DFT results

Formula & Symmetry & Case & Method & Remark & Result & lab value \\
\hline
orthorhombic TiHf₂Si₆ & C222 & at the lattice parameters of TiTa₂Si₆ & SCAN & - & calculated band-gap energy 0.00 eV & - \\
tetragonal BaGa₂ & P4/nmm & - & PBEsol & without LO-TO splitting & highest optical phonon frequency at Γ 173 cm-1 & - \\
rhombohedral La₂YAlO₆ & R-3 & - & LDA & without LO-TO splitting & highest optical phonon frequency at Γ 701 cm-1 & - \\
orthorhombic LiHS & Pmc2₁ & -3% [010] uniaxial strain & MACE-MPA-0 (machine-learned potential) & - & cell volume per atom 15.7 Å³ per atom & unstrained LiHS (Pmc21): volume 15.81 Å³/atom (diffraction) \\
cubic Ta₃WC₄ & Pm-3m & - & PBE & - & cell volume per atom 10.9 Å³ per atom & - \\
hexagonal SiCO₄ & P6₃mc & - & PBEsol & - & ρ_calc 2.137 g/cm³; avg. NN distance rNN 1.406 Å; unit-cell edge length a 4.857 Å; unit-cell parameter c 7.919 Å; average C-site bond length (4 nearest neighbors) 1.366 Å & - \\
monoclinic AlNbO4 & C2/m & +2.4% uniaxial strain along [100] & MACE-MPA-0 (machine-learned potential) & - & cell volume per atom 12.4 Å³ per atom & - \\
rhombohedral GaF₃ & - & - & PBE & - & ρ_calc 4.204 g/cm³; avg. NN distance rNN 1.920 Å; unit-cell edge length a 5.115 Å; unit-cell parameter c 13.26 Å; average Ga-site bond length (6 nearest neighbors) 1.920 Å & density 4.47 g/cm³ (rhombohedral), a = 5.012, c = 12.99 Å (293 K, diffraction) \\
trigonal BaSr₂Hf₃O₉ & P-3m1 & - & PBEsol & - & average electron effective mass 0.46 m_0 & - \\
GaAl3O6 & R3 & +1.5% biaxial strain in the (0001) plane & LDA & - & calculated direct band gap 4.809 eV & GaAl3O6 (alloy, R-3c): band gap 7.88 eV (film, XPS energy-loss onset) \\
Ge3Si3N8 & Imm2 & +1.5% uniaxial strain along [100] & PET-OMAD-S (machine-learned potential) & - & total energy per atom referenced to zero strain 3.218 meV/atom; uniaxial stress σ (positive in tension) 7.618 GPa & - \\
Pt2PdSi & Pmc21 & on the lattice of Pt2GeSi & PBE & - & avg. NN distance rNN 2.408 Å; average Pd-site bond length (8 nearest neighbors) 2.742 Å & - \\